{"compound": "cadmium yttrium bismuth oxide Cd₂YBiO₆", "space_group": "R3", "method": "HSE06", "theoretical smallest valence-to-conduction band gap at the same k-point [eV]": 2.583}
{"compound": "TaNbBi₂ intermetallic", "space_group": "Pmm2", "system": "-1% biaxial strain in the (010) plane", "method": "HISS", "volume [Å³ per atom]": 22}
{"compound": "2H-WSe2", "space_group": "P63/mmc", "method": "rVV10", "volume [Å³ per atom]": 22, "experiment": "volume = 20.26 Å³/atom (diffraction)"}
{"compound": "RbNaTeCl6", "space_group": "P312", "system": "-1.2% uniaxial strain along [1-100]", "method": "r2SCAN+D3(BJ)", "remark": "without LO-TO splitting", "highest Γ-point phonon frequency [cm⁻¹]": 282}
{"compound": "Ge2Zn3O5", "space_group": "Cm", "method": "GGA-PBEsol", "me* [mₑ]": 0.61}
{"compound": "silver calcium gallium telluride AgCa₂GaTe₄", "space_group": "I4̄2m", "method": "MACE-MPA-0 (machine-learned potential)", "frequency of the lowest Γ-point optical mode (negative values denote imaginary frequencies) [cm⁻¹]": 22.61}
{"compound": "LiZn2ScO4", "space_group": "I-42m", "system": "on the lattice of LiZn2AlO4", "method": "DD-RSH-CAM", "theoretical smallest valence-to-conduction band gap at the same k-point [eV]": 6.588}
{"compound": "cesium lead oxide Cs₂Pb₂O₃", "space_group": "R3̄m", "method": "LDA", "volume [Å³ per atom]": 25}